Computed values

NbMo (space group Pm-3m) by DFT-PBEsol (remark: without LO-TO splitting) => top zone-centre optical mode 258 cm-1
MnCrGa2 (space group Fm-3m) by rSCAN => net spin moment 1.16 μB/atom
monoclinic CoPt7Si8 (space group Pm) by PET-OMat-S (machine-learned potential) => lowest optical phonon frequency at Γ (imaginary shown as negative) 10.64 cm-1
rhombohedral germanium carbide (space group R-3m) by DFT-PBE => lowest optical phonon frequency at Γ (imaginary shown as negative) 134.7 cm-1
monoclinic ordered SnGe1.5Si0.5N4 (space group C2/m), [100] axis strained uniaxially by +1.6% by MACE-MPA-0 (machine-learned potential) => total energy per atom referenced to zero strain 2.591 meV per atom, uniaxial stress (tension positive) 4.713 GPa
orthorhombic ZrAl2Sn (space group Pmm2), [100] axis strained uniaxially by -1% by WC => D(E) averaged from about 0.2 eV below to about 0.2 eV above E_F 0.410 states/eV per atom, mean magnitude of the group velocity on the Fermi surface 4.865 10⁵ m/s
monoclinic ordered Al0.75In0.25N (space group Cm), [010] axis strained uniaxially by -0.75% by HSE06@PBE => theoretical band gap 3.46 eV
trigonal TiSiC2 (space group P3m1), (0001) plane strained biaxially by +1.2% by DFT (LDA) => cell volume per atom 11.3 Å^3/atom
tetragonal MgIn2SiO6 (space group I4/m) by DFT-HSE06 => theoretical min. direct gap 2.298 eV
tetragonal YSi2NbO8 (space group I-4), (100) plane strained biaxially by -0.75% by DFT-PBE (remark: doubtful: differences from other cells or methods may come from unequal k-meshes, smearings or other settings) => electron effective mass m* 4.75 m_e
Zr8O13 (space group R-3) by vdW-DF2 => formation energy -3.47 eV per atom
orthorhombic PbSnO2 (space group Cmc2_1) by DFT-HSE06 => theoretical min. direct gap 2.420 eV
Cu3Ti-type Cu3Sn, at 3 gigapascals by WC (remark: doubtful: the k-mesh, or the interpolation on it, may be too coarse) => D(E) averaged from about 0.2 eV below to about 0.2 eV above E_F 0.282 states/eV per atom
defect chalcopyrite cadmium indium telluride (space group I-4) by DFT-PBE => unit-cell parameter a 6.407 angstrom, c lattice constant 12.70 angstrom, mass density 5.431 g/cm^3, mean distance to the closest neighbouring atom 2.852 angstrom [lab value: a = 6.205, c = 12.401 Å (X-ray diffraction), density = 5.9 g/cm³ (defect chalcopyrite)]
monoclinic ordered Hf0.5Zr0.25Ti0.25N (space group Cm), (010)-plane biaxial strain: +3%, cell clamped out of plane by DFT-PBEsol (remark: doubtful) => total energy per atom referenced to zero strain 37.43 meV per atom
MnBi2Se4, 2D sheet by PET-OMat-S (machine-learned potential) (remark: without LO-TO splitting) => top zone-centre optical mode 183 cm-1
delafossite copper aluminum oxide (space group R-3m) by GW (G₀W₀@PBE) => theoretical min. direct gap 3.510 eV
tetragonal CFTS (space group I-42m) by DFT (LDA) => D(E) averaged from about 0.2 eV below to about 0.2 eV above E_F 0.445 states/eV per atom, spin polarization near the Fermi level -39.97 %, largest on-site spin moment 2.808 μ_B
tetragonal ordered Sn0.1Si0.4Ge0.5 (space group I-4), [100] axis strained uniaxially by +1% by PET-OMat-S (machine-learned potential) => cell volume per atom 23.4 Å^3/atom
Ruddlesden-Popper Sr2SnO4 (space group I4/mmm), +2.4% biaxial strain in the (100) plane by DFT-PBE => theoretical band gap 2.61 eV [lab value: unstrained Sr2SnO4 (Cmce): optical gap = 4.6 eV (roughly, at an unstated temperature, by optical absorption)]
orthorhombic hafnium silicate (space group Imm2) by PBEsol+U => theoretical min. direct gap 4.908 eV
beta′-AuZn by rSCAN => theoretical band gap 0.00 eV [lab value: band gap = 0 eV (CsCl type, a metal, no gap)]
orthorhombic Si2GeO6 (space group C222), (001) plane strained biaxially by -2% by DFT (LDA) => first-shell Si bond distance (max.) 1.609 angstrom, out-of-plane strain ε_⊥ for the (001) orientation 2.461 %
monoclinic LuAlS3 (space group C2/m) by DFT-PBE => average distance from the S site to its first coordination shell 2.574 angstrom
tetragonal Ca3PbF8 (space group P4/mmm), strained +5.4% in shear between [110] and [001] by PET-MAD-S 1.6 (machine-learned potential) => total energy per atom referenced to zero strain 3.999 meV per atom, τ_shear 1.616 GPa
cubic Pb2ZrSnO6 (space group Fm-3m), at 2.5 gigapascals by PET-MAD-S 1.6 (machine-learned potential) => cell volume per atom 13.7 Å^3/atom
Pb2SSe, sheet by DFT (LDA) (remark: doubtful) => electron effective mass m* 0.12 m_e
delta-AuSn (space group P6_3/mmc), at 1 gigapascals by DFT-PBEsol => theoretical band gap 0.00 eV [lab value: AuSn (B8_1, P63/mmc) at ambient pressure: band gap = 0 eV (a metal, no gap)]
rocksalt indium phosphide (space group Fm-3m) by DFT-PBEsol (remark: without LO-TO splitting) => top zone-centre optical mode 173 cm-1 [lab value: InP (zincblende, F-43m): highest zone-centre phonon = 308.2 cm⁻¹ (4.2 K, quoted from earlier work)]
cubic gallium nitride by LAK (remark: without LO-TO splitting) => top zone-centre optical mode 547 cm-1 [lab value: highest zone-centre phonon = 552 cm⁻¹]
trigonal Mo3ReS5Se3 (space group P3m1) by rev-vdW-DF2 => D(E) averaged from about 0.4 eV below to about 0.4 eV above E_F 0.252 states/eV per atom
orthorhombic FePt2Ni (space group Pmmm), [001] axis strained uniaxially by +1.2% by DFT-PBEsol => net spin moment 1.03 μB/atom